Computed values

r2SCAN+rVV10 run on SnSi2Ge3 (P3m1), +1% equibiaxial strain in (0001) finished: V/N = 23.9 Å^3/atom
revTPSS run on Ti5SiC6 (P31m) finished: mean density of states in a window of roughly ±0.4 eV centred on E_F = 0.100 states/eV per atom
PBEsol run on molybdenum(IV) oxide (MoO2) (Fd-3m) finished: V/N = 11.2 Å^3/atom [observed: MoO2 (P21/c): volume 10.83 Å³/atom (diffraction)]
HSE06@PBE run on ε-gallium monotelluride (P-6m2) finished: computed energy band gap = 0.68 eV [observed: GaTe (C2/m): band gap 1.69 eV (298 K)]